Computed values

Crystal; Symmetry; Case; Method; Remark; Result; lab value
Sc4InAl3N8; R3m, #160; magnesium replacing scandium (Mg_Sc) (site 2 of 4), 8.33% Mg; r²SCAN; -; "computed largest gap near EF 1.083 eV; computed energy of the lowest unoccupied state relative to the highest occupied state 0.000 eV"; -
CsH; P-6m2, #187; neutral cesium vacancy (V_Cs), 36-atom cell; PBEsol; -; "computed largest gap near EF 2.592 eV; computed energy of the lowest unoccupied state relative to the highest occupied state 0.000 eV"; CsH (Fm-3m): band gap = 4.4 eV (at zero pressure)
Na3MoCl6; P-31c, #163; -; r²SCAN; -; "computed largest gap near EF 2.592 eV; computed energy of the lowest unoccupied state relative to the highest occupied state 2.592 eV"; -
Pb5Sn2Se7; C2/m, #12; iodine replacing selenium (I_Se) (site 4 of 4), 1 in 14; GAM; doubtful: the cells may differ in a second way, such as a distortion that only some of them made, so their differences needn't come from the stated change; computed largest gap near EF 0.709 eV; -
CaTlBr3; -; indium replacing calcium (In_Ca) in a sheet, 1 in 6; PBEsol; doubtful; computed largest gap near EF 1.786 eV; -
CaInO2Cl; C2/m, #12; neutral oxygen vacancy (V_O) (next to 1 Ca and 3 In), 30-atom cell; HSE06; -; "computed largest gap near EF 2.696 eV; computed energy of the lowest unoccupied state relative to the highest occupied state 2.696 eV"; -
stibnite Sb2S3; Pnma, #62; -; rVV10; -; "computed largest gap near EF 1.208 eV; computed energy of the lowest unoccupied state relative to the highest occupied state 1.208 eV"; band gap = 1.7 eV (orthorhombic stibnite, single crystal, optical absorption)
LiAgCl2; P-4m2, #115; neutral interstitial argon atom (Ar_i), 32-atom cell; TASK; -; "computed largest gap near EF 4.191 eV; computed energy of the lowest unoccupied state relative to the highest occupied state 4.191 eV"; -
Ba2AuInO4; P4/mmm, #123; neutral barium vacancy (V_Ba), 32-atom cell; vdW-DF-cx; doubtful: the moment doesn't fit the electron count, so bands are partly filled on this k-mesh; "computed largest gap near EF 1.498 eV; computed energy of the lowest unoccupied state relative to the highest occupied state 0.000 eV"; -
PbFCl-type ZrOS; -; neutral oxygen vacancy (V_O), 24-atom cell; HSE06; -; "computed largest gap near EF 1.657 eV; computed energy of the lowest unoccupied state relative to the highest occupied state 1.657 eV"; -
PtBr2I2; C2/m, #12; -; DD-RSH-CAM; -; "computed largest gap near EF 0.917 eV; computed energy of the lowest unoccupied state relative to the highest occupied state 0.917 eV"; -
MnCd7As16; C2, #5; far pair; r²SCAN; -; "computed largest gap near EF 0.528 eV; computed energy of the lowest unoccupied state relative to the highest occupied state 0.528 eV"; -
SbGaTe3; P-1, #2; neutral antimony-on-tellurium antisite defect (Sb_Te) (site 2 of 3), 30-atom cell; HSE06+D3(BJ); -; "computed largest gap near EF 0.425 eV; computed energy of the lowest unoccupied state relative to the highest occupied state 0.000 eV"; -
CdAs2; I4_122, #98; palladium replacing arsenic (Pd_As), 6.25% Pd; HSE06; -; "computed largest gap near EF 0.653 eV; computed energy of the lowest unoccupied state relative to the highest occupied state 0.000 eV"; undoped CdAs2 (tetragonal, I4122): band gap = 1.0 eV
In4P2AsSb; Pmm2, #25; bismuth replacing phosphorus (Bi_P) (site 3 of 3), 1 in 8; HISS; -; "computed largest gap near EF 0.508 eV; computed energy of the lowest unoccupied state relative to the highest occupied state 0.508 eV"; -
RbKCuAs; P2_1/m, #11; cesium replacing rubidium (Cs_Rb), 1 in 8; vdW-DF2; -; "computed largest gap near EF 0.983 eV; computed energy of the lowest unoccupied state relative to the highest occupied state 0.983 eV"; -